orthorhombic LaInO3 (Pnma): calculated and measured properties

Melting point. Calculations give 1867 K with PET-MAD corrected by r²SCAN, by thermodynamic integration. Measurements give 2153 K (two-colour pyrometer on the melt surface) and 2150 K (roughly).

Thermal expansion at 300 K. Calculations give 7.8 10⁻⁶/K with r²SCAN, quasi-harmonic to first order and 7.8 10⁻⁶/K with r2SCAN. Experiment gives 8.4 10⁻⁶/K (polycrystal, 300 to 1100 K, quartz dilatometer).

Volume. Calculations give 14.04 Å³/atom with PET-MAD-S 1.6 (machine-learned potential), 14.86 Å³/atom with RPBE, 14.13 Å³/atom with optB86b-vdW, 13.98 Å³/atom with r²SCAN+D4, 13.92 Å³/atom with PBEsol, 14.62 Å³/atom with rVV10, 14.47 Å³/atom with PBE, 13.99 Å³/atom with PBE0, 13.53 Å³/atom with LDA, 14.49 Å³/atom with SevenNet-0 (machine-learned potential), 13.99 Å³/atom with MS2, 14.08 Å³/atom with r2SCAN, 13.99 Å³/atom with HSE06 and 13.95 Å³/atom with r²SCAN+D3. Experiment gives 13.97 Å³/atom (295 K, diffraction).